Simulation summary

Ti2Mo5Co (space group Pmmm) by r²SCAN → cell volume per atom 15.1 Å³ per atom
Rb4HfSe4 (space group I-42m), +1.5% biaxial strain in the (001) plane by r²SCAN → cell volume per atom 50.7 Å³ per atom
HfTe5 (space group Cmcm) by rev-vdW-DF2 → cell volume per atom 33.2 Å³ per atom [experiment: volume 32.95 Å³/atom (diffraction)]
Mn3Co (space group P63/mmc) by r²SCAN → cell volume per atom 10.2 Å³ per atom
VNb2Mn3 (space group I4/mmm) by BEEF-vdW → cell volume per atom 13.6 Å³ per atom
hcp Ni (space group P63/mmc), +3% uniaxial strain along [0001] by MEAM (force field) → cell volume per atom 11.2 Å³ per atom [experiment: unstrained Ni (Fm-3m): volume 10.94 Å³/atom (293 K, diffraction)]
Ti2FeAuCo2Al2 (space group P-4m2), -0.75% biaxial strain in the (001) plane by PBEsol → cell volume per atom 12.9 Å³ per atom
Ca2Rh3Zn (space group R-3m), -1% uniaxial strain along [0001] by r²SCAN → cell volume per atom 17.6 Å³ per atom
MgPd2Ag (space group Fm-3m) by HSE06 → cell volume per atom 16.0 Å³ per atom
ZrAu4 (space group I4/m) by HSE06 → cell volume per atom 18.0 Å³ per atom
Mo4WAl (space group C2/m), +2% biaxial strain in the (001) plane by SevenNet-l3i5 (machine-learned potential) → cell volume per atom 16.0 Å³ per atom
SrPbO3 (space group Pm-3m) by rMS-RPBEl → cell volume per atom 15.9 Å³ per atom [experiment: SrPbO3 (Pnma): volume 14.54 Å³/atom (diffraction)]
C6F8O4 (space group P-1), -3% uniaxial strain along [100] by r2SCAN+D3(BJ) → cell volume per atom 11.7 Å³ per atom
PdNi4Cu4In3 (space group P3m1), at 3 GPa by PBEsol → cell volume per atom 13.1 Å³ per atom
LaB4C4 (space group P-6m2), +1.2% biaxial strain in the (0001) plane by MS1 → cell volume per atom 13.3 Å³ per atom
La3Ni2Sn7 (space group Cmmm), -2.4% uniaxial strain along [010] by SevenNet-0 (machine-learned potential) → cell volume per atom 24.9 Å³ per atom
IrTl2AsO8 (space group Cmmm) by PBEsol → cell volume per atom 12.4 Å³ per atom
Cd3S2Te (space group Cm) by Stillinger-Weber (force field) → cell volume per atom 27.6 Å³ per atom
CuAu-ordered In0.5Ga0.5P (space group P-4m2), -1.2% biaxial strain in the (001) plane by GFN1-xTB (tight binding) → cell volume per atom 23.8 Å³ per atom
LuSeCl (space group Pmmn) by vdW-DF-C09 → cell volume per atom 26.3 Å³ per atom
YTiF6 (space group Fm-3m) by PBEsol → cell volume per atom 17.5 Å³ per atom
SrPtGe2 (space group R-3m) by vdW-DF3-opt1 → cell volume per atom 21.3 Å³ per atom
C10H2F4O2Se (space group P-1) by r2SCAN+D3(BJ) → cell volume per atom 11.8 Å³ per atom
UAuGa (space group P63/mmc) by r²SCAN → cell volume per atom 19.8 Å³ per atom